Computed values

Crystal; Space group; System; Theory; Remark; Result; measured
ReMoS3Te; P3m1; neutral Te self-interstitial (Te_i), calculated in a cell of 24 atoms; PBEsol; -; density of states within about 0.4 eV of the Fermi level 0.224 states/eV per atom; -
RuB2; Pmmn; Co substituting for Ru, 1 in 8; PBEsol; -; density of states within about 0.4 eV of the Fermi level 0.305 states/eV per atom; -
MoNbSSe3; P3m1; -; GFN1-xTB (tight binding); doubtful: it relaxed to a cell whose proportions differ from the given one's by over 8%; density of states within about 0.4 eV of the Fermi level 0.582 states/eV per atom; -
AgAl intermetallic; P-6m2; -0.8% biaxial strain in the (0001) plane; LDA+SOC; -; density of states within about 0.4 eV of the Fermi level 0.249 states/eV per atom; -
yttrium boride YB6; Pm-3m; neutral B self-interstitial (B_i), calculated in a cell of 28 atoms; r²SCAN; -; density of states within about 0.4 eV of the Fermi level 0.091 states/eV per atom; -
TaCu intermetallic; R-3m; -; PBEsol; -; density of states within about 0.4 eV of the Fermi level 0.745 states/eV per atom; -
delta-MoN; P63mc; neutral N self-interstitial (N_i), calculated in a cell of 32 atoms; r²SCAN; -; density of states within about 0.4 eV of the Fermi level 0.379 states/eV per atom; -
ThCr2Si2-type Ru2BaAs2; I4/mmm; P substituting for As (PAs), 1/10 substitution; PBEsol; -; density of states within about 0.4 eV of the Fermi level 0.402 states/eV per atom; -
BAlSb2; R3m; neutral Cu interstitial defect (Cu_i), calculated in a cell of 28 atoms; r²SCAN; -; density of states within about 0.4 eV of the Fermi level 0.134 states/eV per atom; -
Fe2PtNi9; P4/mmm; Cu substituting for Ni (site 1 of 4), 5.56% Cu; PBE; -; "density of states within about 0.4 eV of the Fermi level 0.998 states/eV per atom; spin polarisation near the Fermi level -52.54 %; net spin moment of the cell 22.31 μB; largest spin moment on one atom 2.797 μB"; -
WMo2ReS8; Pmm2; neutral W-on-Mo antisite (site 2 of 2), 24-atom cell; LDA; doubtful: the cells may differ in a second way, such as a distortion that only some of them made, so their differences needn't come from the stated change; density of states within about 0.4 eV of the Fermi level 0.160 states/eV per atom; -
C15 Laves phase Pd2Ba; -; neutral N interstitial defect (N_i), calculated in a cell of 24 atoms; r²SCAN; doubtful; density of states within about 0.4 eV of the Fermi level 0.269 states/eV per atom; -
cobalt zirconium silicide Co2ZrSi2; I4/mmm; Al substituting for Si (AlSi), 1/10 substitution; PBE; -; density of states within about 0.4 eV of the Fermi level 0.562 states/eV per atom; -
tungsten titanium telluride WTiTe4; P-6m2; Sb substituting for Te (SbTe) (next to 3 W), 1/16 substitution; rev-vdW-DF2; -; density of states within about 0.4 eV of the Fermi level 0.580 states/eV per atom; -
Cd3S2Te; C2/m; -; optB88-vdW; -; density of states within about 0.4 eV of the Fermi level 0.150 states/eV per atom; -
SnGe; P3m1; neutral Sn vacancy (site 1 of 3), 24-atom cell; r²SCAN; -; density of states within about 0.4 eV of the Fermi level 0.221 states/eV per atom; -
scandium aluminum phosphide ScAl2P3; P-6m2; Se substituting for P (SeP) (next to 6 Al), 1/12 substitution; LDA; doubtful: the average over energy may be far from the value at the Fermi level itself, and can even change the other way; density of states within about 0.4 eV of the Fermi level 0.227 states/eV per atom; -
MoGeSi; I4mm; W substituting for Mo (WMo), 1/9 substitution; PBE; -; density of states within about 0.4 eV of the Fermi level 0.180 states/eV per atom; -
NbVCN; P3m1; -; rev-vdW-DF2; -; density of states within about 0.4 eV of the Fermi level 0.506 states/eV per atom; -
HfTiN; Cmmm; neutral N vacancy (next to 4 Hf and 2 Ti), 24-atom cell; PBE; -; density of states within about 0.4 eV of the Fermi level 0.569 states/eV per atom; -
ScTaRu2Si2; Pmn21; neutral Ru-on-Ta antisite, 24-atom cell; PBE; -; density of states within about 0.4 eV of the Fermi level 0.566 states/eV per atom; -
MoNbCN; P3m1; -; WC; -; density of states within about 0.4 eV of the Fermi level 0.360 states/eV per atom; -
titanium cobalt silicide TiCoSi; P31m; neutral Ti vacancy (VTi), calculated in a cell of 27 atoms; PBE; -; density of states within about 0.4 eV of the Fermi level 0.740 states/eV per atom; -
Pt2TaS4Se2; P-3m1; -; PBE+D3(BJ); -; density of states within about 0.4 eV of the Fermi level 0.288 states/eV per atom; -
phi-In2Ag; -; neutral N interstitial defect (N_i), calculated in a cell of 24 atoms; PBEsol; -; density of states within about 0.4 eV of the Fermi level 0.391 states/eV per atom; -
MoRu5 intermetallic; P-6m2; Co substituting for Ru (CoRu) (site 3 of 3), dopant: Co, 5%; PBE; -; density of states within about 0.4 eV of the Fermi level 0.918 states/eV per atom; -
NbMoSe4; P-6m2; W substituting for Mo, 1 in 4; GFN1-xTB (tight binding); doubtful: it relaxed to a cell whose proportions differ from the given one's by over 8%; density of states within about 0.4 eV of the Fermi level 0.550 states/eV per atom; -
Sn6C5Ge; P3m1; Ga substituting for Sn (GaSn) (site 3 of 6), dopant: Ga, 16.7%; rSCAN; -; density of states within about 0.4 eV of the Fermi level 0.090 states/eV per atom; -
hafnium zirconium titanium nitride HfZrTiN3; P3m1; As substituting for N (AsN) (next to 3 Hf and 3 Zr), 1/12 substitution; PBE; -; density of states within about 0.4 eV of the Fermi level 0.381 states/eV per atom; -
lanthanum manganese silicide LaMnSi; P4/nmm; -; r²SCAN; doubtful: it relaxed to a cell whose proportions differ from the given one's by over 8%; "density of states within about 0.4 eV of the Fermi level 0.625 states/eV per atom; spin polarisation near the Fermi level -53.20 %; largest spin moment on one atom 2.490 μB"; ordered moment 3.27 μB (for Mn, at 1.4 K, by neutron diffraction, on a polycrystal)
ε-HfH2; -; neutral H vacancy (VH), calculated in a cell of 24 atoms; PBE; -; density of states within about 0.4 eV of the Fermi level 0.215 states/eV per atom; -
Th2SbN2; I4/mmm; Bi substituting for Sb (BiSb), -2% biaxial strain in the (001) plane, 1/5 doping; r2SCAN+SOC; -; density of states within about 0.4 eV of the Fermi level 0.201 states/eV per atom; -